Relaxed structures from a DFT study of Zr on Sb's site in Sb2Se3 (Pnma)

They can include metastable forms and reference structures, such as a clean host or a free molecule. Learned potentials proposed many of the starting structures, and made any amorphous part.

A periodic cell (Sb23Se36Zr, charge -1), relaxed in r2SCAN+rVV10:
60
Lattice="0 0 -11.609 0 -11.9659 0 -12.0115 0 0" pbc="T T T"
Se -10.014 -9.623 -11.571
Sb -4.279 -9.088 -11.286
Sb -4.34 -1.016 -11.307
Sb -4.309 -5.021 -11.23
Se -10.362 -1.107 -11.061
Se -10.508 -5.158 -10.89
Se -6.724 -9.148 -10.282
Se -6.778 -0.997 -10.262
Se -6.688 -5.066 -10.163
Sb -11.694 -10.437 -9.776
Sb -11.577 -3.049 -9.749
Se -3.505 -11.048 -9.456
Se -3.528 -7.083 -9.468
Sb -11.931 -7.259 -9.399
Se -3.548 -3.005 -9.431
Se -9.632 -7.04 -8.064
Se -9.583 -10.803 -8.019
Se -9.494 -2.94 -8.017
Sb -5.632 -11.002 -7.786
Sb -5.651 -7.017 -7.832
Sb -5.658 -3.039 -7.793
Se -0.7 -4.898 -7.197
Se -0.712 -0.931 -7.2
Se -0.704 -8.879 -7.055
Se -4.401 -9.008 -6.53
Se -4.456 -5.022 -6.5
Se -4.441 -1.025 -6.462
Sb -10.317 -0.908 -6.272
Sb -10.251 -8.908 -6.159
Sb -10.313 -4.895 -6.242
Sb -1.768 -11.015 -5.259
Sb -1.771 -6.856 -5.258
Sb -1.723 -2.918 -5.271
Se -7.455 -11.033 -5.218
Se -7.478 -7.083 -5.224
Se -7.513 -3.035 -5.183
Se -11.328 -2.939 -4.26
Se -11.385 -10.937 -4.227
Se -11.413 -6.862 -4.185
Sb -6.229 -9.049 -3.879
Sb -6.385 -5.044 -3.817
Sb -6.338 -1.057 -3.781
Se -2.552 -8.914 -3.499
Se -2.5 -4.879 -3.402
Se -2.464 -0.958 -3.42
Se -8.378 -9.132 -2.341
Se -8.593 -5.081 -2.318
Se -8.54 -1.007 -2.238
Sb -0.34 -8.9 -2.096
Sb -0.281 -4.926 -1.868
Sb -0.209 -0.926 -1.837
Se -5.37 -7.028 -1.55
Se -5.441 -3.071 -1.555
Se -5.44 -11.031 -1.538
Se -1.478 -10.819 -0.571
Se -1.453 -6.951 -0.573
Sb -7.781 -7.127 -0.539
Sb -7.881 -3.093 -0.489
Se -1.483 -2.88 -0.522
Zr -7.868 -11.106 -0.345

A periodic cell (Sb23Se36Zr, charge -1), relaxed in r2SCAN+rVV10 with forces of up to 0.11 eV/Å left:
60
Lattice="0 0 -11.609 0 -11.9659 0 -12.0115 0 0" pbc="T T T"
Se -10.015 -9.571 -11.547
Sb -4.292 -9.138 -11.288
Sb -4.341 -1.052 -11.288
Sb -4.304 -5.062 -11.215
Se -10.328 -1.003 -11.059
Se -10.479 -5.081 -10.872
Se -6.734 -9.184 -10.274
Se -6.687 -5.096 -10.153
Se -6.774 -1.031 -10.238
Sb -11.717 -10.334 -9.753
Sb -11.53 -2.968 -9.736
Se -3.529 -7.119 -9.464
Se -3.501 -11.077 -9.448
Sb -11.936 -7.175 -9.382
Se -3.539 -3.038 -9.421
Se -9.624 -6.964 -8.06
Se -9.59 -10.723 -8.011
Se -9.461 -2.846 -7.994
Sb -5.626 -11.026 -7.772
Sb -5.638 -7.042 -7.809
Sb -5.646 -3.064 -7.778
Se -0.686 -4.805 -7.194
Se -0.708 -0.848 -7.18
Se -0.698 -8.793 -7.037
Se -4.388 -9.034 -6.516
Se -4.44 -5.05 -6.484
Se -4.429 -1.05 -6.457
Sb -10.31 -0.817 -6.256
Sb -10.235 -8.819 -6.157
Sb -10.302 -4.804 -6.225
Sb -1.715 -2.813 -5.262
Se -7.443 -11.062 -5.211
Sb -1.754 -10.917 -5.236
Se -7.462 -7.113 -5.204
Sb -1.754 -6.755 -5.241
Se -7.492 -3.065 -5.168
Se -11.316 -2.86 -4.252
Se -11.373 -10.848 -4.206
Se -11.394 -6.771 -4.173
Sb -6.223 -9.085 -3.854
Sb -6.371 -5.072 -3.796
Sb -6.324 -1.08 -3.765
Se -2.541 -8.824 -3.484
Se -2.486 -4.793 -3.385
Se -2.453 -0.878 -3.407
Se -8.378 -9.169 -2.324
Se -8.582 -5.107 -2.307
Se -8.53 -1.038 -2.237
Sb -0.328 -8.818 -2.08
Sb -0.266 -4.845 -1.867
Sb -0.19 -0.843 -1.823
Se -5.472 -11.068 -1.5
Se -5.368 -7.064 -1.538
Se -5.44 -3.099 -1.545
Se -1.472 -10.739 -0.566
Se -1.432 -6.863 -0.552
Sb -7.777 -7.167 -0.519
Sb -7.872 -3.133 -0.474
Se -1.451 -2.796 -0.5
Zr -7.923 -11.149 -0.309

A periodic cell (Sb23Se36Zr, charge +1), relaxed in HSE06:
60
Lattice="0 0 -11.609 0 -11.9659 0 -12.0115 0 0" pbc="T T T"
Sb -4.43 -9.048 -11.278
Sb -4.445 -0.894 -11.258
Sb -4.325 -4.963 -11.151
Se -10.279 -9.247 -11.07
Se -10.321 -0.836 -11.052
Se -10.474 -5.013 -10.937
Se -6.805 -9.066 -10.198
Se -6.818 -0.896 -10.187
Se -6.694 -4.986 -10.141
Sb -11.566 -10.995 -9.592
Se -3.574 -7.019 -9.456
Sb -11.519 -6.94 -9.465
Sb -11.514 -3.052 -9.491
Se -3.573 -10.96 -9.439
Se -3.598 -2.936 -9.433
Se -9.489 -10.99 -7.983
Se -9.371 -7.053 -8.01
Se -9.384 -2.962 -8.009
Sb -5.608 -6.96 -7.789
Sb -5.635 -2.97 -7.76
Sb -5.618 -10.939 -7.742
Se -0.447 -5.02 -7.585
Se -0.578 -8.964 -7.272
Se -0.58 -1.014 -7.281
Se -4.469 -8.948 -6.427
Se -4.505 -4.956 -6.441
Se -4.476 -0.967 -6.428
Sb -10.186 -5.017 -6.263
Sb -10.236 -9.009 -6.185
Sb -10.245 -1.019 -6.186
Sb -1.672 -10.954 -5.469
Sb -1.729 -7.001 -5.295
Sb -1.746 -2.943 -5.288
Se -7.554 -10.985 -5.164
Se -7.562 -7.018 -5.114
Se -7.563 -2.983 -5.113
Se -11.359 -10.979 -4.356
Se -11.341 -6.928 -4.385
Se -11.348 -3.07 -4.399
Sb -6.452 -5.006 -3.77
Sb -6.47 -9.021 -3.717
Sb -6.474 -0.984 -3.722
Se -2.451 -8.948 -3.616
Se -2.457 -1.003 -3.613
Se -2.474 -4.977 -3.542
Se -8.586 -4.991 -2.22
Se -8.574 -9.082 -2.129
Se -8.578 -0.897 -2.122
Sb -0.328 -8.953 -1.992
Sb -0.325 -0.972 -1.986
Sb -0.357 -4.956 -1.933
Se -5.468 -6.986 -1.496
Se -5.468 -2.983 -1.496
Se -5.679 -10.962 -1.375
Se -1.536 -10.944 -0.717
Se -1.483 -6.985 -0.624
Se -1.486 -2.925 -0.626
Sb -7.807 -6.991 -0.428
Sb -7.809 -3.017 -0.437
Zr -8.112 -10.981 -0.154

A periodic cell (Sb23Se36Zr, charge -1), relaxed in HSE06:
60
Lattice="0 0 -11.609 0 -11.9659 0 -12.0115 0 0" pbc="T T T"
Sb -4.356 -9.101 -11.329
Sb -4.357 -0.905 -11.296
Se -10.225 -5 -11.233
Sb -4.254 -4.988 -11.161
Se -10.089 -9.245 -11.106
Se -10.096 -0.789 -11.057
Se -6.738 -9.081 -10.25
Se -6.636 -5.011 -10.174
Se -6.747 -0.927 -10.242
Sb -11.447 -10.977 -9.763
Sb -11.738 -6.488 -9.738
Sb -11.739 -3.546 -9.686
Se -3.534 -7.037 -9.463
Se -3.548 -10.979 -9.443
Se -3.574 -2.962 -9.433
Se -9.654 -6.821 -7.962
Se -9.65 -3.151 -7.96
Se -9.5 -10.94 -7.911
Sb -5.616 -10.957 -7.774
Sb -5.601 -6.98 -7.835
Sb -5.644 -2.984 -7.794
Se -0.715 -8.922 -7.196
Se -0.706 -0.989 -7.223
Se -0.744 -4.961 -6.904
Se -4.44 -8.968 -6.478
Se -4.476 -4.971 -6.495
Se -4.449 -0.984 -6.483
Sb -10.343 -8.917 -6.252
Sb -10.356 -1.023 -6.243
Sb -10.296 -4.979 -6.085
Sb -1.718 -10.925 -5.373
Sb -1.788 -2.929 -5.256
Se -7.499 -11.017 -5.176
Se -7.495 -7.059 -5.155
Sb -1.796 -6.963 -5.248
Se -7.503 -2.998 -5.153
Se -11.379 -10.956 -4.309
Se -11.472 -7.018 -4.165
Se -11.453 -2.9 -4.183
Sb -6.377 -9.055 -3.764
Sb -6.36 -5.036 -3.842
Sb -6.38 -1.01 -3.765
Se -2.512 -9.023 -3.451
Se -2.59 -4.941 -3.484
Se -2.52 -0.894 -3.45
Se -8.489 -5.009 -2.302
Se -8.497 -9.093 -2.198
Se -8.5 -0.936 -2.191
Sb -0.352 -8.973 -1.993
Sb -0.395 -4.94 -2.044
Sb -0.372 -0.938 -1.971
Se -5.363 -7.004 -1.547
Se -5.366 -3.008 -1.54
Se -5.614 -10.991 -1.395
Se -1.471 -6.926 -0.611
Se -1.474 -2.967 -0.581
Se -1.454 -10.932 -0.492
Sb -7.714 -7.026 -0.5
Sb -7.72 -3.015 -0.508
Zr -8.12 -10.998 -0.193

A periodic cell (Sb23Se36Zr, charge +1), relaxed in DD-RSH-CAM:
60
Lattice="0 0 -11.609 0 -11.9659 0 -12.0115 0 0" pbc="T T T"
Sb -4.419 -9.046 -11.277
Sb -4.434 -0.898 -11.257
Sb -4.319 -4.963 -11.154
Se -10.282 -9.247 -11.078
Se -10.325 -0.838 -11.059
Se -10.472 -5.015 -10.944
Se -6.806 -9.067 -10.197
Se -6.819 -0.896 -10.185
Se -6.694 -4.986 -10.135
Sb -11.583 -10.995 -9.592
Se -3.566 -7.022 -9.451
Sb -11.531 -6.947 -9.471
Sb -11.527 -3.05 -9.496
Se -3.564 -10.961 -9.433
Se -3.592 -2.934 -9.426
Se -9.49 -10.99 -7.991
Se -9.371 -7.053 -8.017
Se -9.385 -2.964 -8.017
Sb -5.616 -6.961 -7.786
Sb -5.645 -2.969 -7.755
Sb -5.626 -10.938 -7.737
Se -0.459 -5.02 -7.585
Se -0.581 -8.964 -7.279
Se -0.583 -1.014 -7.289
Se -4.468 -8.948 -6.418
Se -4.504 -4.955 -6.434
Se -4.476 -0.965 -6.42
Sb -10.182 -5.017 -6.263
Sb -10.231 -9.007 -6.184
Sb -10.24 -1.021 -6.186
Sb -1.681 -10.954 -5.465
Sb -1.733 -7 -5.296
Sb -1.751 -2.944 -5.289
Se -7.555 -10.985 -5.172
Se -7.563 -7.018 -5.123
Se -7.564 -2.982 -5.122
Se -11.357 -10.979 -4.35
Se -11.338 -6.93 -4.378
Se -11.345 -3.068 -4.392
Sb -6.442 -5.006 -3.774
Sb -6.461 -9.021 -3.719
Sb -6.464 -0.984 -3.726
Se -2.457 -8.951 -3.608
Se -2.463 -0.999 -3.605
Se -2.478 -4.977 -3.534
Se -8.591 -4.991 -2.229
Se -8.577 -9.085 -2.133
Se -8.58 -0.893 -2.126
Sb -0.318 -8.953 -1.989
Sb -0.314 -0.969 -1.982
Sb -0.345 -4.955 -1.926
Se -5.463 -6.985 -1.504
Se -5.463 -2.984 -1.505
Se -5.681 -10.963 -1.38
Se -1.536 -10.943 -0.709
Se -1.482 -6.984 -0.617
Se -1.486 -2.922 -0.619
Sb -7.811 -6.991 -0.427
Sb -7.813 -3.016 -0.437
Zr -8.115 -10.981 -0.157

A periodic cell (Sb23Se36Zr, charge -1), relaxed in DD-RSH-CAM:
60
Lattice="0 0 -11.609 0 -11.9659 0 -12.0115 0 0" pbc="T T T"
Sb -4.349 -9.099 -11.329
Sb -4.349 -0.913 -11.295
Se -10.231 -5.003 -11.233
Sb -4.244 -4.986 -11.17
Se -10.102 -9.247 -11.108
Se -10.109 -0.788 -11.056
Se -6.737 -9.085 -10.236
Se -6.63 -5.016 -10.168
Se -6.747 -0.922 -10.231
Sb -11.471 -10.976 -9.757
Sb -11.759 -6.504 -9.752
Sb -11.759 -3.531 -9.699
Se -3.539 -7.048 -9.463
Se -3.552 -10.981 -9.436
Se -3.578 -2.955 -9.424
Se -9.656 -6.821 -7.97
Se -9.649 -3.146 -7.967
Se -9.485 -10.939 -7.927
Sb -5.625 -10.958 -7.759
Sb -5.612 -6.984 -7.825
Sb -5.659 -2.982 -7.782
Se -0.719 -8.915 -7.193
Se -0.708 -0.991 -7.223
Se -0.737 -4.96 -6.923
Se -4.437 -8.969 -6.467
Se -4.481 -4.971 -6.486
Se -4.445 -0.986 -6.472
Sb -10.332 -8.917 -6.254
Sb -10.343 -1.018 -6.247
Sb -10.285 -4.978 -6.084
Sb -1.722 -10.923 -5.371
Sb -1.793 -2.937 -5.257
Se -7.501 -11.017 -5.181
Se -7.495 -7.061 -5.169
Sb -1.801 -6.952 -5.246
Se -7.501 -2.999 -5.165
Se -11.375 -10.954 -4.303
Se -11.464 -7.018 -4.165
Se -11.445 -2.897 -4.182
Sb -6.354 -5.039 -3.854
Sb -6.37 -9.056 -3.768
Sb -6.369 -1.01 -3.772
Se -2.601 -4.937 -3.469
Se -2.513 -9.015 -3.45
Se -2.522 -0.899 -3.45
Se -8.48 -5.013 -2.3
Se -8.5 -9.108 -2.202
Se -8.493 -0.922 -2.188
Sb -0.335 -8.976 -1.996
Sb -0.38 -4.939 -2.044
Sb -0.356 -0.933 -1.973
Se -5.363 -6.996 -1.555
Se -5.368 -3.015 -1.552
Se -5.619 -10.996 -1.406
Se -1.472 -6.926 -0.61
Se -1.473 -2.963 -0.575
Se -1.456 -10.93 -0.486
Sb -7.722 -7.035 -0.494
Sb -7.726 -3.013 -0.5
Zr -8.115 -10.995 -0.189
